First-principles data

## HfN$_4$Ti$_2$Zr (space group #47), neutral vacancy on the hafnium sublattice (VHf), 32-atom cell
GGA-PBEsol results
mean outward shift of the defect site's first shell of neighbours: 0.019 Å
largest shift of a host atom: 0.123 Å

## Fe4Ni3 (space group C2/m), (110) surface, 7.9 Å film
RPBE results
remark: doubtful: it includes the strain energy of another functional's geometry
surface energy: 2.30 J/m²

## niobium monophosphide (space group #109), (110) surface plane, 7.0 Å film
GGA-PBEsol results
work function: 3.98 eV

## CN$_2$Ta$_2$W (space group #38), (010) surface plane, 4.6 Å film
GGA-PBEsol results
work function: 4.39 eV

## Ge$_2$Si$_2$TiW (space group #5)
r²SCAN results
volume: 14.6 Å³ per atom

## GeO$_6$Ti$_2$ (space group #5)
LAK results
remark: doubtful: it includes the strain energy of another functional's geometry
energy of mixing from GeO2 and TiO2 in the P3121 structure: 1.926 meV/atom

## Bi$_2$S$_2$Sb$_2$Se$_3$Te (space group #6)
PBE+D3(BJ) results
volume: 27.3 Å³ per atom

## NiAs-type chromium monoantimonide
GGA-PBEsol results
volume: 19.3 Å³ per atom
observed: volume 19.88 Å³/atom (diffraction)

## MgTe$_3$Zn$_2$ (space group #156), arsenic substituting for tellurium (AsTe) (next to 4 Zn), 1 in 12
GGA-PBE results
remark: doubtful: it includes the strain energy of another functional's geometry
substitution energy: 1.38 eV

## orthorhombic ZnGeN2 (space group Pna21), (100) surface, 5.5 Å film
GGA-PBEsol results
electron affinity: 4.13 eV

## MnS (space group I-4m2), neutral Mn vacancy, under +2% of biaxial strain in the (001) plane, 32-atom cell, Mn-rich
MACE-MPA-0 (machine-learned potential) results
remark: doubtful: it relaxed to a cell whose proportions differ from the given one's by over 8%
defect formation energy: 1.10 eV

## Co$_2$CuNi$_3$ (space group #8)
GGA-PBEsol results
calculated band gap: 0.00 eV

## AgMg (space group #166), (10$\bar{1}$0) surface plane, 6.0 Å film
EAM (force field) results
surface energy: 0.70 J/m²

## AlGaN$_4$Sc$_2$ (space group #8)
GGA-PBE results
energy of formation: -1.18 eV per atom

## scandium orthoaluminate (space group #161)
HSE results
calculated widest gap near the Fermi level: 6.698 eV
calculated gap between filled and empty levels: 6.698 eV

## strontium dihydride, (001) thin film, about 14 Å thick, with F for the outermost H
GGA-PBEsol results
electron affinity: 1.13 eV

## ordered Ge$_{1.5}$Si$_{1.5}$N$_4$ (space group #146), neutral silicon antisite on the germanium site (SiGe), 28-atom cell, from the pure elements
PBE+D3(BJ) results
remark: doubtful: it includes the strain energy of another functional's geometry
defect formation energy: -2.84 eV

## NaLiZrMoO6 (space group R3)
revTPSS results
remark: doubtful
hole mass (harmonic mean over directions): 3.147 m_e

## TiTaSi2 (space group R-3m), (11-20) surface, 3.6 Å film
GGA-PBE results
mean distance to the nearest neighbour: 2.451 Å
distance between the film's outermost nuclei: 2.388 Å
shortest distance between two atoms: 2.448 Å

## Rh (space group Fm-3m), (311) surface, 6.8 Å film
GGA-PBEsol results
surface energy: 2.88 J/m²

## Pt2In3Ga (space group P-4m2)
AM05 results
density of states within about 0.4 eV of the Fermi level: 0.402 states/eV per atom

## W2Ni (space group I4/mmm)
GGA-PBEsol results
energy of formation: 0.27 eV per atom

## ordered W$_{0.5}$Mo$_{0.5}$Si$_2$ (space group #12), (100) surface plane, 4.1 Å film
GGA-PBE results
work function: 4.71 eV

## L12 Pt$_3$Zn, (111) surface plane, 11.2 Å film
GGA-PBEsol results
work function: 5.30 eV

## Sb$_2$SnTe$_4$ (space group #12)
PET-OMat-S (machine-learned potential) results
remark: doubtful: the cells may differ in a second way, such as a distortion that only some of them made, so their differences needn't come from the stated change
volume: 32.5 Å³ per atom
observed: Sb2SnTe4 (R-3m): volume 31.94 Å³/atom (diffraction)

## magnesium metasilicate (space group #12)
GGA-PBEsol results
remark: without LO-TO splitting
top optical phonon: 1026 cm⁻¹
observed: MgSiO3 (R-3): highest zone-centre phonon 802 cm⁻¹ (powder, 293 K, Raman spectroscopy)

## CrB-type molybdenum monoboride, (001) surface plane, 9.2 Å film
PW91 results
work function: 4.16 eV

## Ga4AsN3 (space group P-43m)
PBE+D3 results
energy of mixing from GaAs and GaN in the F-43m structure: 264.7 meV/atom

## SnSi2Ge3 (space group Pmn21)
HSE results
calculated band gap: 0.55 eV

## AlGa$_2$Li$_3$S$_6$ (space group #5), two-dimensional (2D) nanosheet, 1 layer
HSE06@PBE results
electron affinity: 3.89 eV

## zinc-blende mercuric selenide, (110) surface plane, 6.6 Å film
PET-MAD-S 1.6 (machine-learned potential) results
surface energy: 0.25 J/m²

## AlAs$_2$Ga$_2$Sb (space group #119)
r²SCAN results
energy of formation: -0.41 eV per atom